Within MACE-MPA-0 (machine-learned potential), Ga2 N1 P1 (R3m, #160) is found to have a volume per atom of 16.2 Å^3/atom.

Within vdW-DF2, a freestanding sheet of Cd1 Cl6 Ni2 is found to have an electron affinity of 5.88 eV.

Within DFT (PBEsol), α-nickel sulphide (+1% biaxial strain in the (0001) plane) is found to have a lowest zone-center optical phonon frequency (negative if imaginary) of 78.30 cm^-1.

Cl1 Mg2 P1 (R3m, #160) was studied in PBE+D3, where its lowest zone-center optical phonon frequency (negative if imaginary) equals 76.28 cm^-1.

A freestanding sheet of Hf1 Se6 Sn2 (-0.75% biaxial strain in its plane) was studied in revPBE, where its electron affinity equals 5.19 eV.

Within DFT (PBEsol), Ga1 In2 N3 (Cmcm, #63) is found to have a computed minimum vertical band gap of 0.155 eV.

Within MACE-MPA-0 (machine-learned potential), a freestanding sheet of O2 Sn1 Sr1 is found to have a mean in-plane stiffness (2D Young's modulus) of 30.33 N/m.

Within DFT (PBEsol), PdSe (P42/m) (-3.6% uniaxial strain along [110], other dimensions held) is found to have an average nearest-neighbor distance ⟨d_NN⟩ of 2.408 Å, a minimum first-shell distance around Se of 2.402 Å and a longest Se bond length in the first coordination shell of 2.431 Å.

Co5 Pd2 Pt1 (P3m1, #156) was studied in MACE-MPA-0 (machine-learned potential), where its volume per atom equals 12.9 Å^3/atom.

Within PET-OMat-S (machine-learned potential), Fe7Co4Ni3 (P4/mmm) (at 16 GPa) is found to have a volume per atom of 10.3 Å^3/atom.

Within rigid-ion Morse (force field), lithium orthogermanate (P-1, #2) is found to have a lowest zone-center optical phonon frequency (negative if imaginary) of 87.89 cm^-1.

Within DFT (PBE), Ge1 O4 Pb1 Sr1 (P212121, #19) (+1.5% biaxial strain in the (010) plane) is found to have a strain energy of 2.494 meV atom⁻¹ and a mean in-plane stress (negative in compression) of 1.828 GPa.

S2 Se3 Te1 Zn6 (Cm, #8) (-1.2% uniaxial strain along [010]) was studied in PBE+D3(BJ), where its computed minimum vertical band gap equals 1.143 eV.

Within DFT (PBEsol), O6 Te1 W1 (P4/mmm, #123) is found to have an arithmetic mean of the Voigt and Reuss shear moduli of 133.1 GPa, a polycrystalline Young's modulus (Hill) of 332.2 GPa, a ν_H of 0.248, a longitudinal sound velocity v_l (polycrystalline) of 7.998 km s⁻¹, a v_t (polycrystal) of 4.631 km s⁻¹ and a Debye temperature (elastic) of 640.7 K.

Within GFN1-xTB (tight binding), Si7 Sn3 (R3m, #160) (-1.6% biaxial strain in the (0001) plane) is found to have a volume per atom of 24.2 Å^3/atom.

Within DFT (PBE), Al3 Ga1 In2 N6 (P3m1, #156) (at 2.5 GPa) is found to have a volume change of -1.511 %.

Within hybrid DFT (HSE06), Mg1 O2 Zn1 (P3m1, #156) (remark: doubtful: it includes the strain energy of another functional's geometry) is found to have a relative energy E_rel (reference: Pmc21 ordering) of 2.012 meV atom⁻¹.

Within DFT (PBEsol), SnSiGe2 (P63mc) (+1.6% biaxial strain in the (0001) plane) is found to have a volume per atom of 25.6 Å^3/atom.

15R-zinc monosulfide (at 3 GPa) was studied in DFT (PBEsol) (remark: without LO-TO splitting), where its highest Γ-point phonon frequency equals 353 cm^-1. Experiment gives ZnS (F-43m) at ambient pressure a highest zone-centre phonon of 276.9 cm⁻¹ (inelastic neutron scattering at room temperature).

ZrTiS2Se2 (P3m1) (-4.5% biaxial strain in the (0001) plane) was studied in PBE+D3(BJ) (remark: without LO-TO splitting), where its highest Γ-point phonon frequency equals 378 cm^-1.

Within PBE+U, O6 Sc1 Sr2 V1 (P21/c, #14) is found to have a maximum local spin moment of 0.000 μ_B.

K2 Mn2 O4 Rb1 (Cmcm, #63) was studied in DFT (r2SCAN), where its net magnetic moment μ equals 0.78 μ_B/atom.

Within DFT (r2SCAN), titanium(IV) oxide (P3221, #154) is found to have a volume per atom of 19.8 Å^3/atom. Experimentally, TiO2 (P42/mnm) has a volume of 10.41 Å³/atom (diffraction).

Within DFT (PBEsol), cadmium(II) selenide (F-43m, #216) (on the lattice of CdS) (remark: doubtful) is found to have a static dielectric constant ε_0 of 10.2. Measurements on unstrained CdSe (hexagonal, P63mc) find a static permittivity of 10.6 (298 K).

Within DFT (PBEsol), MnS (R-3m) (-3.6% biaxial strain in the (0001) plane) is found to have a maximum local spin moment of 3.847 μ_B, a strain energy of 19.02 meV atom⁻¹ and a mean in-plane stress (negative in compression) of -4.892 GPa. When unstrained MnS (α, Fm-3m) is measured, the ordered moment is 5 μB (for Mn, 4.2 K).

Hf6CN5 (C2/m) (-1.6% uniaxial strain along [100]) was studied in DFT (PBEsol), where its density of electronic states g(E) within roughly 0.4 eV on either side of the Fermi level equals 0.255 states/eV per atom.

As4 Co1 Cr3 (P2/m, #10) was studied in revPBE (remark: doubtful: it includes the strain energy of another functional's geometry), where its E_f equals -0.13 eV per atom.

Within DFT (PBEsol), β-gallium mononitride (+1% uniaxial strain along [111]) is found to have a lowest zone-center optical phonon frequency (negative if imaginary) of 524.3 cm^-1.

A freestanding sheet of As5 Bi1 Se2 Te7 (on the lattice of BiSb5Se2Te7) was studied in LAK, where its hole effective mass (harmonic mean over directions) equals 1.085 mₑ.

F6 La1 Sc1 (P-3m1, #164) was studied in WC, where its E_f equals -3.95 eV per atom.

Within DFT (PBE), Hf1 Mo1 Si4 Ti2 (Pmmm, #47) is found to have an E_f of -0.38 eV per atom.

tin(IV) oxide (P42/nmc, #137) was studied in DFT (PBEsol), where its volume per atom equals 11.4 Å^3/atom. In experiments on SnO2 (P42/mnm), the volume is 11.97 Å³/atom (diffraction).